Simulation summary

## cubic Be3ZnSe4 (space group P-43m), at 8 gigapascals
DD-r²SCANH results
calculated band gap: 3.81 eV

## tetragonal Ti2RuZn (space group P4/mmm), +2% uniaxial deformation along [001]
DFT (r2SCAN) results
calculated band gap: 0.00 eV

## Ca2V2O7 (space group P-1), +3% uniaxial strain along [010], other dimensions held
DFT (LDA) results
calculated band gap: 2.76 eV
experiment: unstrained Ca2V2O7 (P-1): band gap = 2.67 eV (powder, UV-visible absorption edge)

## cubic ScIr2In (space group Fm-3m)
AM05+SOC results
calculated band gap: 0.00 eV

## cubic ScCu4In (space group F-43m)
HSE03 results
calculated band gap: 0.00 eV

## trigonal Cd5ZnS2Te4 (space group P3m1)
M11 results
calculated band gap: 5.47 eV

## monoclinic In5P2As2Sb (space group Cm), -0.8% uniaxial deformation along [100]
HISS+SOC results
calculated band gap: 0.84 eV

## cubic Hf3Sb (space group Pm-3n)
hybrid DFT (HSE06) results
calculated band gap: 0.00 eV

## Li2GeI4 (space group C2/m)
PBEsol+D3 results
calculated band gap: 1.99 eV

## C15 NbCr2 (space group Fd-3m), -0.8% uniaxial strain along [001]
DFT (PBEsol) results
calculated band gap: 0.00 eV

## monoclinic PdP2 (space group C2/c), lattice parameters set to NiP2 values
HSEsol results
calculated band gap: 0.92 eV
experiment: unstrained PdP2 (C2/c): band gap = 0.65 eV

## CdI2-type VI2, -1.5% uniaxial deformation along [1-100]
GAM results
calculated band gap: 0.83 eV